Simulation summary

trigonal CaMg2Bi2 intermetallic (P-3m1, #164); HSE06@PBE; computed band gap 1.17 eV
orthorhombic GeS (Pnma), sheet, 4 layers; LDA+SOC; ionization energy 5.10 eV; vs experiment: GeS (orthorhombic layered, Pnma): ionisation energy 5.74 eV (XPS)
cubic TaWMo2 intermetallic (Fm-3m, #225); r2SCAN+SOC; density of states within about 0.2 eV of the Fermi level 0.441 states/eV per atom; mean Fermi velocity 7.328 10⁵ m/s
monoclinic ordered Ga2S1.5Te1.5 (Cm, #8); PBE+D3 (remark: doubtful: it includes the strain energy of another functional's geometry); energy of formation -0.36 eV/atom
rhombohedral MgInAlO4 (magnesium indium aluminum oxide) (R3m, #160), Hg at the Al position, 1 in every 4 substituted; r2SCAN; largest spin moment on one atom 0.216 μB
rhombohedral NiCu4 intermetallic (R-3m, #166), (10-11)-oriented surface, 4.3-Å-thick slab; PBEsol; mean distance to the nearest neighbour 2.407 Å; distance between the film's outermost nuclei 3.446 Å; shortest distance between two atoms 2.349 Å
BaPtSi3 (I4mm); r2SCAN; volume 19.7 Å³/atom
epsilon-GaTe (P-6m2), sheet, 1 layer; PBEsol+D3 (remark: doubtful: it includes the strain energy of another functional's geometry); energy of formation -0.23 eV/atom